DFT results

orthorhombic Be4Si2O7(OH)2 [Cmc2_1] / r2SCAN0 / bulk modulus: 79 GPa; vs observed: bulk modulus = 70 GPa (bertrandite, single crystal, isothermal, static compression)
orthorhombic zinc monoantimonide / PBE+D3 / cell length a: 6.173 Å / lattice constant b: 7.686 Å / unit cell dimension c: 8.062 Å; vs observed: a = 6.218, b = 7.741, c = 8.115 Å (diffraction, on the paper's own axes)
Heusler Ru2MnGe / PBE / spin moment per Mn atom: 3.02 Bohr magnetons; vs observed: ordered moment = 3.8 μB (for Mn, neutron diffraction)
monoclinic niobium pentafluoride [C2/m] / PBE0 (remark: it relaxed far from the starting structure) / cell length a: 10.426 Å / lattice constant b: 15.124 Å / unit cell dimension c: 5.852 Å / β angle: 91.90 deg; vs observed: a = 9.486, b = 14.297, c = 4.989 Å (single crystal, 100 K, single-crystal XRD, on the paper's own axes)
claudetite (arsenic trioxide) [P2_1/c] / revPBE+D3 / ΔEf: -1.08 eV per atom; vs observed: formation enthalpy = -313 kcal/mol for As4O6 (monoclinic, 298 K)
rock-salt SrTe [Fm-3m] / BEEF-vdW / bulk modulus: 31 GPa; vs observed: bulk modulus = 40 GPa
γ-cesium lead iodide [Pnma] / PBE / cell length a: 9.116 Å / lattice constant b: 12.643 Å / unit cell dimension c: 8.732 Å; vs observed: a = 8.864, b = 12.484, c = 8.578 Å (295 K, diffraction, on the paper's own axes)
alpha-tungsten hexachloride / r2SCAN / volume: 27.6 Å^3/atom; vs observed: volume = 25.50 Å³/atom (diffraction)